Experimentally, SrO (Fm-3m) has a bulk modulus of 88 GPa (ultrasonic pulse-echo). We ran DFT (r2SCAN) on strontium monoxide [R-3m] and found that its bulk modulus is 92 GPa.
When SnGe9 [P21] is calculated with r2SCAN+rVV10, the bulk modulus is 70 GPa.
When Y<sub>2</sub>AgPO<sub>2</sub> [P6<sub>3</sub>/mmc] is calculated with DFT (r2SCAN), the bulk modulus is 117 GPa.
We ran DFT (r2SCAN) on Na<sub>2</sub>PoO<sub>4</sub> [Pbcn] and found that its bulk modulus is 63 GPa.